First-principles data

HSEsol predicts that Na2MgHgF6 in #146 ([1-100] axis strained uniaxially by -1%) has a theoretical bandgap of 4.93 eV.

PBEsol gives Cd2SiGeP4 in #82 a static dielectric constant of 14.2.

Measurements on MgLiVO4 (Cmcm) at ambient pressure find a volume of 10.80 Å³/atom (293 K, diffraction). MACE-MPA-0+D3(BJ) (machine-learned potential) predicts that MgLiVO4 in Cmcm (at 5 GPa) has a volume of 10.5 Å³/atom.

r2SCAN gives NbNi2 in #63 (biaxial ε_∥ = -0.8%, (001) plane) a distance from nickel to the furthest atom in its first coordination sphere of 3.000 Å and a strain component in the direction normal to (001) of 0.705 %.